We ran DFT (PBEsol) on Cd3Be3S5Se (space group P3m1) (+2% uniaxial strain along [0001], other dimensions held) and found that its mean electron effective mass is 0.22 m_e.

We ran DFT (PBEsol) on tetragonal Na2Mn2AsSb (space group P4mm) (under uniaxial strain of +1.2% in the [110] direction) and found that its net magnetic moment is 0.00 μB/atom.

We ran PET-MAD-S 1.6 (machine-learned potential) on monoclinic W3Ag (space group P2/m) and found that its formation energy is 0.50 eV/atom.

When alpha-NaFeO2-type LiInSe2 (space group R-3m) is calculated with PBE+rVV10L, the energy relative to the Pna21 structure is 44.58 meV/atom.

When Na2TaNbO6 (space group P4/mmm) (+1.12% shear strain between [001] and [100]) is calculated with HSE06@PBE, the calculated smallest direct gap is 3.886 eV.

We ran DFT (PBE) on monoclinic InAl3O6 (space group Cm) and found that its mean distance from the Al site to its first shell of neighbours is 1.933 Å.

We ran AM05 on trigonal Pt2TlS3 (space group P-3m1) ((0001) biaxial strain, ε = +1.5%) and found that its volume is 21.9 Å³/atom.

We ran DFT (PBE) on monoclinic Ge5Si11 (space group Pm) ((001) biaxial strain, ε = -0.5%) and found that its calculated band gap is 0.42 eV.

When AlPO4 (space group I-4) is calculated with DFT (PBEsol), the static dielectric constant is 3.8. In the lab, AlPO4 (phase not stated) shows a static permittivity of 3 (microwave dielectric ceramic).

When trigonal PbZnSe2 (space group P3m1) is calculated with PET-MAD-S 1.6+D3(BJ) (machine-learned potential), the volume is 29.4 Å³/atom.

We ran DFT (r2SCAN) on rhombohedral GaAlS3 (space group R-3) and found that its volume is 17.7 Å³/atom.

When tetragonal La2ScAlO6 (space group P4/mmm) (at 1.5 GPa) is calculated with DFT (PBEsol), the volume is 11.8 Å³/atom.

When hexagonal HfWN2 (space group P-6m2) is calculated with DFT (PBE), the density is 14.59 g/cm³, the mean distance to the nearest neighbour is 2.211 Å, the lattice constant a is 2.948 Å, the lattice constant c is 5.906 Å and the mean distance from the W site to its 6 nearest neighbours is 2.166 Å.

We ran DFT (PBE) on tetragonal ZrSi5N8 (space group I-4) and found that its static dielectric constant is 12.9.

When hexagonal NaFeN (space group P63mc) ((10-10) biaxial strain, ε = +0.5%) is calculated with GW (G0W0 from LDA), the calculated band gap is 0.52 eV.

When Au8O3S (space group P-42m) (-1.6% biaxial strain in the (001) plane) is calculated with DFT (LDA), the hole mass (harmonic mean over directions) is 0.646 m_e.

When trigonal CSi3 (space group P3m1) is calculated with BLYP, the density of states at the Fermi level is 0.115 states/eV per atom.

We ran DFT (PBEsol) on Sr2VReO6 (space group Fm-3m) (remark: without LO-TO splitting) and found that its highest zone-center phonon frequency is 734 cm-1.

We ran DFT (r2SCAN) on trigonal InGa5As5Sb (space group P3m1) ((0001) biaxial strain, ε = +1.2%) and found that its energy relative to the unstrained cell is 3.144 meV/atom and its mean in-plane stress, positive in tension is 1.752 GPa.

When an atomically thin sheet of WSeTe (under an in-plane biaxial strain of +1.2%) is calculated with MACE-MPA-0 (machine-learned potential), the lowest optical phonon at the zone centre (negative if imaginary) is 131.2 cm⁻¹.

When trigonal WMoSTe3 (space group P3m1) (under uniaxial strain of -2% in the [1-100] direction) is calculated with HSE06@PBE, the calculated band gap is 0.90 eV.

When CoCu (space group C2/m) is calculated with EAM (force field) (remark: without LO-TO splitting), the highest zone-center phonon frequency is 303 cm-1.

We ran DFT (r2SCAN) on an atomically thin sheet of SnPtS2Se2 (uniaxially strained in-plane by +2%, normal to a shortest lattice vector, remaining dimensions unchanged) (remark: doubtful) and found that its electron affinity is 4.63 eV.

When trigonal Sc2InN3 (space group P-3m1) is calculated with DFT (PBEsol), the lattice constant a is 3.216 Å, the lattice constant c is 7.765 Å, the density is 5.889 g/cm³ and the mean distance to the nearest neighbour is 2.246 Å.

We ran PET-OMat-S (machine-learned potential) on orthorhombic Au2PbP2 (space group Cmcm) ((010) biaxial strain, ε = +0.75%) and found that its volume is 21.9 Å³/atom. When unstrained Au2PbP2 (Cmcm) is measured, the volume is 20.64 Å³/atom (diffraction).

When LaYSc2O6 (space group P-3m1) is calculated with hybrid DFT (HSE06), the calculated smallest direct gap is 4.919 eV.

When rhombohedral ScIn2GaO6 (space group R3) (under uniaxial strain of -1% in the [1-100] direction) is calculated with DFT (PBEsol) (remark: doubtful), the hole mass (harmonic mean over directions) is 1.967 m_e.

When cubic Eu2PtAu (space group Fm-3m) is calculated with DFT (PBEsol), the lattice constant a is 7.150 Å, the density is 12.65 g/cm³, the mean distance to the nearest neighbour is 3.096 Å, the shortest distance from Au to its first shell of neighbours is 3.096 Å and the longest distance from Au to its first shell of neighbours is 3.096 Å.

We ran r2SCAN+D3(BJ) on monoclinic Li2CO3 (space group C2/c) and found that its calculated smallest direct gap is 5.887 eV. Experiment gives it an optical gap of 7.5 eV (roughly, between 7.1 and 7.6 eV by the onset's assumed shape, at 295 K, by reflection electron energy loss spectroscopy).

When orthorhombic Fe3CoNi (space group Fmm2) is calculated with DFT (PBEsol), the longest distance from Co to its first shell of neighbours is 2.423 Å.

When orthorhombic Ca2TiSnO6 (space group Amm2) is calculated with BLYP, the calculated band gap is 2.12 eV.

We ran MACE-MPA-0 (machine-learned potential) on orthorhombic CoNiCu2 (space group Cmmm) (remark: without LO-TO splitting) and found that its highest zone-center phonon frequency is 262 cm-1.